Computed values

Task: estimate the HSE06 result for a (100)-oriented film of ZrTiAg (≈9 Å thick, Ag → Hg substitution at the outermost Ag sites).
Answer: total magnetic moment per atom 0.11 Bohr magnetons per atom

Task: estimate the r2SCAN result for a Se-on-Sb substitution (site 2 of 7) in Al8AsSb7 (P3m1, trigonal) (1 out of 21).
Answer: lattice parameter a 4.313 Å, cell parameter along the c axis 28.27 Å, average distance from the dopant site to its 4 nearest neighbors 2.591 Å and ΔV_atom/V_atom -0.512 %

Task: estimate the PBEsol result for a Cl-on-I substitution in SrFeO6I (P312, trigonal) (1 out of 6) (remark: not the ground state; doubtful: the moment doesn't fit the electron count, so bands are partly filled on this k-mesh).
Answer: total magnetic moment per cell 29.77 μB and maximum site-projected spin moment 3.880 μB

Q: What does r2SCAN+SOC give for a Ti-on-Ta substitution in TaWMoP3 (R3, rhombohedral) (1 out of 4)?
A: The ΔE_sub is -0.74 eV.

Task: estimate the DD-r2SCANH result for Cs2CeI6 (P-3m1).
Answer: calculated VBM–CBM gap 2.38 eV

Q: What does HSE06 give for a Pb-on-Pd substitution in Pd3In (Pm-3m, cubic) (1 out of 24)?
A: The mean density of states in a window of roughly ±0.4 eV centred on EF is 0.306 states/eV per atom.

Q: What does HSE06 give for Ni5Al3(100) (Pbam, orthorhombic) (12.4-Å-thick slab) (remark: doubtful: it includes the strain energy of another functional's geometry)?
A: The surface energy σ is 2.27 J m⁻².

Q: What does MS2 give for a Nb-on-Al substitution (site 3 of 3) in Al4CO4 (Cmc2_1, orthorhombic) (doped with 12.5% niobium) (remark: doubtful: differences from other cells or methods may come from unequal k-meshes, smearings or other settings)?
A: The maximum site-projected spin moment is 1.248 μB.

Q: What does Stillinger-Weber (force field) give for Cd3Zn2SeTe2S2 (Pm, monoclinic)?
A: The polycrystalline shear wave velocity is 2.358 km s⁻¹ and the θD from elastic constants is 262.1 K.

Q: What does SevenNet-0 (machine-learned potential) give for Sc2Cu2Sn (Cmmm)?
A: The K0 is 92 GPa.

Task: estimate the BEEF-vdW result for a (010)-oriented film of Ag2SnSe3 (≈13-Å-thick layer, film plane {110} in the underlying cubic frame).
Answer: workfunction 5.19 eV

Task: estimate the LDA result for Ca2Y4HfTiP8 (C2/m, monoclinic) (remark: doubtful: it includes the strain energy of another functional's geometry).
Answer: E_mix (ref. CaY2HfP4 and CaY2TiP4, both P2/m) 1.781 meV/atom

Q: What does PET-MAD-S 1.6 (machine-learned potential) give for a Zn-on-Si substitution in YRuPdSi2 (I-4m2, tetragonal) (1 out of 10)?
A: The ΔE_sub is 1.25 eV.

Task: estimate the HSE06 result for the (010) surface of Cd2Hg2STe3 (Cm) (11.2 Å film).
Answer: conduction band minimum below the vacuum level 4.28 eV

Task: estimate the PBEsol result for Na5BrI4(001) (I4/mmm, tetragonal) (15.8-Å-thick slab).
Answer: conduction band minimum below the vacuum level 2.27 eV

Task: estimate the HSE06 result for Ta4FeZn (P4/mcc, tetragonal).
Answer: calculated VBM–CBM gap 0.00 eV

Q: What does r2SCAN+D3(BJ) give for Bi2SSe2 (R3m, rhombohedral)?
A: The hole effective mass mh* harmonically averaged over directions is 0.520 mₑ.

Q: What does PET-OMat-S (machine-learned potential) give for Ti5AlSn2 (I4/mcm, tetragonal)?
A: The formation enthalpy is -0.36 eV per atom.

Q: What does r2SCAN give for a neutral Sb-on-Ga antisite in Nb5GaSb2 (C2/c, monoclinic) (periodic cell with 32 atoms)?
A: The mean density of states in a window of roughly ±0.4 eV centred on EF is 0.546 states/eV per atom.

Q: What does PBEsol give for a neutral Si-on-Tc antisite in TcSi (P213) (32-atom cell)?
A: The mean density of states in a window of roughly ±0.4 eV centred on EF is 0.625 states/eV per atom.

Q: What does EAM (force field) give for Fe2Ni (Pnma) (remark: doubtful: it relaxed to a cell whose proportions differ from the given one's by over 8%)?
A: The K0 is 213 GPa.
As measured, Fe2Ni (alloy, Fm-3m) has a bulk modulus of 101.6 GPa (298 K, adiabatic).

Q: What does PET-OMat-S (machine-learned potential) give for Yb5Si3(10-11) (P6_3/mcm, hexagonal) (7.1-Å-thick slab) (remark: doubtful: the cells may differ in a second way, such as a distortion that only some of them made, so their differences needn't come from the stated change)?
A: The surface energy σ is 1.30 J m⁻².

Q: What does PBEsol give for a neutral Hf vacancy in HfZrTi2N4 (P4/mmm) (32-atom cell)?
A: The mean density of states in a window of roughly ±0.4 eV centred on EF is 0.347 states/eV per atom.

Q: What does HISS give for the neutral Ge vacancy in Mn5FeGe3 (P6_3/mcm, hexagonal) (periodic cell with 36 atoms)?
A: The mean density of states in a window of roughly ±0.4 eV centred on EF is 0.354 states/eV per atom, the spin polarization near the Fermi level is -32.89 %, the total magnetic moment per cell is 89.74 μB and the maximum site-projected spin moment is 4.162 μB.